crystal; symmetry; system; functional; V/N [Å³/atom]; expt.
Lu3LaN2Se2F2; Cm; -1% biaxial strain in the (010) plane; GGA-PBEsol; 18.2; -
Zr5Zn; P4/mmm; -; GGA-PBEsol; 20.9; -
B2 AlCo; Pm-3m; +2% biaxial strain in the (111) plane; MACE-MPA-0 (machine-learned potential); 11.9; -
Sb4Te4SeS; P2/m; -; r2SCAN+rVV10; 30.4; -
Cu2HgSiSe2S2; Fmm2; -; r²SCAN; 20.8; -
MgZnO2; R-3m; -; AM05; 9.6; -
Cu2Sn3Al; Fmm2; -; HSE; 19.5; -
GaInNAs; Pmn21; -; r²SCAN; 18.7; -
Cu5InSb; P4/mmm; -; r²SCAN; 15.5; -
PbSn2Si5; P-42m; -1.5% uniaxial strain along [001]; HSE; 25.5; -
Ga4SnSb2Te; I-42m; at 2 GPa; HSE; 28.4; -
Co2MnVTa2; C2/m; -; PET-OMat-S (machine-learned potential); 13.4; -
MoRhP; P-62m; -; revTPSS; 13.4; -
MgHgO2; R-3m; +2% uniaxial strain along [1-100]; GGA-PBEsol; 13.5; -
Fe6BSiGe; P-6; -; GGA-PBEsol; 10.7; -
In4GaPd; P4/mmm; -; r²SCAN; 23.1; -
Al3LuO6; R3; -; r2SCAN+D3(BJ)-ATM; 9.5; -
Ag2ZnSiS4; I-42m; -; r2SCAN+SOC; 20.8; -
InPd; P63/mmc; -; r²SCAN; 20.2; -
GaAl2As3; I-4m2; -; PET-OMat-S (machine-learned potential); 23.6; -
Pb7S2Se3Te2; R3m; -; r²SCAN; 39.1; -
ZnS; P42/mnm; -; Stillinger-Weber (force field); 22.1; ZnS (10-layer polytype, P63mc): volume = 19.76 Å³/atom (diffraction)
SnMgN2; I-42d; -; GGA-PBEsol; 13.9; -
Pd3W; I4/mmm; -1% uniaxial strain along [110]; PET-OMAD-S (machine-learned potential); 14.5; -